BaZn2MgSi2O8 (P-3, no. 147) / CAM-B3LYP / calculated electronic band gap: 8.94 eV
AlBAs2 (R3m, no. 160), -3% uniaxial strain along [1-100] / GGA-PBEsol / calculated electronic band gap: 0.00 eV
Mg3HgS4 (P-43m), -2.25% uniaxial strain along [001], other dimensions held / HSE06 hybrid DFT / calculated electronic band gap: 2.92 eV
Mg2Zn3Se3TeS (Cm, no. 8) / HSE06 hybrid DFT / calculated electronic band gap: 2.14 eV
GeS2 (P2_1/c, no. 14), on the lattice of SiS2 / TPSSh / calculated electronic band gap: 3.00 eV; vs experiment: unstrained GeS2 (phase not stated): band gap 3.4 eV
antifluorite Li2O, +4.5% uniaxial strain along [001] / HSE06 hybrid DFT / calculated electronic band gap: 6.47 eV; vs experiment: unstrained Li2O (Fm-3m): band gap 8.0 eV (single crystal)
thortveitite-type Lu2Si2O7 / r²SCAN+SOC / calculated electronic band gap: 5.23 eV; vs experiment: optical gap 7.15 eV (10 K, exciton peak in synchrotron VUV luminescence excitation)
K3Ta2BiO9 (P-3m1), +1.5% biaxial strain in the (0001) plane / WC / calculated electronic band gap: 1.38 eV
Cs3RbPd2Te4 (C2) / HSE06 hybrid DFT / calculated electronic band gap: 1.27 eV
SnSiO4 (I-4, no. 82), at 10 GPa / optB88-vdW / calculated electronic band gap: 2.52 eV
Pt3Rh (Pm-3m, no. 221), at 6 GPa / r2SCAN meta-GGA / calculated electronic band gap: 0.00 eV
Mg2In2I3BrCl2 (Fmmm) / BEEF-vdW / calculated electronic band gap: 2.31 eV
Na2SrPbI6 (R3) / r²SCAN+D3(BJ) / calculated electronic band gap: 3.76 eV
cadmoselite (CdSe), -1.5% biaxial strain in the (11-20) plane, other dimensions held / r2SCAN meta-GGA / calculated electronic band gap: 1.15 eV; vs experiment: unstrained CdSe (α, P63mc): band gap 1.74 eV (298 K)
C2H6Zn (P21/c), at 0.5 GPa / DSH / calculated electronic band gap: 7.15 eV
AlN (P4_2/mnm, no. 136), +3% uniaxial strain along [110], other dimensions held / DFT-LDA / calculated electronic band gap: 3.69 eV; vs experiment: unstrained AlN (wurtzite, P63mc): band gap 6.2 eV (300 K, direct)
Mg2PdH4 (I4/mmm, no. 139) / LAK / calculated electronic band gap: 0.00 eV
YTi2Co2 (Fmmm) / BEEF-vdW / calculated electronic band gap: 0.00 eV
HfTa2Ti3N6 (P-6m2, no. 187) / OFR2 / calculated electronic band gap: 0.00 eV
zincblende MgSe / vdW-DF / calculated electronic band gap: 2.70 eV; vs experiment: band gap 4.0 eV (zincblende)
Be3Hg2ZnS6 (P3m1, no. 156), -2.4% biaxial strain in the (0001) plane / DFT-LDA / calculated electronic band gap: 0.00 eV
alpha-SnS (Pnma, no. 62), -2.25% uniaxial strain along [010] / B3PW91 / calculated electronic band gap: 1.80 eV; vs experiment: unstrained SnS (orthorhombic, Pnma): band gap 1.08 eV (single crystal, 300 K, indirect, optical absorption)
ZnMg3S3Se (R3m, no. 160), +0.5% biaxial strain in the (11-20) plane / r²SCAN+D4 / calculated electronic band gap: 2.78 eV
CsSiS3 (P-1, no. 2), +0.75% uniaxial strain along [100] / r2SCAN meta-GGA / calculated electronic band gap: 2.63 eV